Simulation summary

Sc3Ga2AlN6 in P3m1 was studied in rSCAN, where its calculated smallest direct gap equals 3.062 eV.
Ca3NAs in Pnma (+1% biaxial strain in the (010) plane) was studied in PET-MAD-S 1.6 (machine-learned potential), where its volume equals 21.6 Å³/atom. Measurements on unstrained Ca3NAs (Pnma) find a volume of 21.59 Å³/atom (diffraction).
Within DFT (PBEsol), CsAuBr2Cl in Cm (+3.38% [100]/[010] shear strain) is found to have a mean distance to the nearest neighbour of 2.681 Å, a shortest distance from Cs to its first shell of neighbours of 3.724 Å and a longest distance from Cs to its first shell of neighbours of 3.923 Å.
Within PET-MAD-S 1.6 (machine-learned potential), Cs2SnGeCl6 in P4/mmm is found to have a volume of 32.1 Å³/atom.
Within DFT (PBEsol), a 2D sheet of GaI3 is found to have a calculated smallest direct gap of 1.435 eV.
Within DFT (LDA), B3N2P in Cm (-1.2% uniaxial strain along [010]) is found to have an electron effective mass of 0.48 m_e.
Within B3LYP, GeInSb3S7 in P3m1 (on the lattice of GeBiSb3S7) is found to have a calculated band gap of 1.56 eV.
Within GFN1-xTB (tight binding), Ti3SnO8 in C2/m (+1.2% equibiaxial strain in (001)) is found to have a hole mass (harmonic mean over directions) of 0.791 m_e, an energy relative to the unstrained cell of 1.625 meV/atom and a mean in-plane stress, positive in tension of 2.291 GPa.